DFT results

vdW-DF2 run on Pt₃Se₄Te₂, two-dimensional structure (remark: doubtful) finished: E_vac − E_CBM = 4.31 eV
r2SCAN run on AuCu₂GeTe₄ [I-42m], neutral copper vacancy, 32-atom supercell, referenced to the pure elements finished: E_f = 0.70 eV
PET-OMAD-S (machine-learned potential) run on Ti₄MoC₄(001) [I4/m], d_slab = 4.3 Å finished: surface energy per unit area = 2.01 J/m²
HSE06 run on ZrFeGa₅ [P4/mmm], neutral iron vacancy, 28-atom supercell, referenced to the pure elements (remark: doubtful: it includes the strain energy of another functional's geometry) finished: E_f = -0.67 eV
HSE06 run on Sc₆TeO₁₂(11-20) [R-3], d_slab = 9.2 Å finished: VBM depth below vacuum = 6.21 eV
r2SCAN run on PdSe₂(001) [Pa-3], d_slab = 12.5 Å finished: calculated band-gap energy = 0.00 eV [lab value: bulk PdSe2 (layered pentagonal, Pbca): band gap = 0.5 eV (optical transmission and reflection)]
MACE-MPA-0+D3(BJ) (machine-learned potential) run on In₃Ga₅As₇Sb [Pm] finished: enthalpy of formation = -0.20 eV atom⁻¹
rMS-RPBEl run on CoAl₃ [P-3m1] finished: density of states within about 0.4 eV of the Fermi energy = 0.502 states/eV per atom, spin polarisation of the electronic states near the Fermi level = -23.00 %, maximum site-projected spin moment = 0.853 μB
PET-OMat-S (machine-learned potential) run on Zr2CoNiPd2Ge3 [Amm2] finished: enthalpy of formation = -0.57 eV atom⁻¹
r2SCAN run on Ga₆N₄PAs [P3m1], neutral gallium vacancy (site 1 of 6), 36 atoms per supercell finished: average displacement of first-nearest-neighbor atoms away from the defect site = 0.378 Å, maximum host-atom displacement Δr_max = 0.460 Å
r2SCAN run on Pt₇Cu₂ [P-31m], substitutional nickel impurity at the copper site, 1/6 substitution finished: spin polarisation of the electronic states near the Fermi level = -4.79 %
HSE06 run on Hf₂BN(100) [Cmcm], d_slab = 8.3 Å finished: calculated band-gap energy = 0.00 eV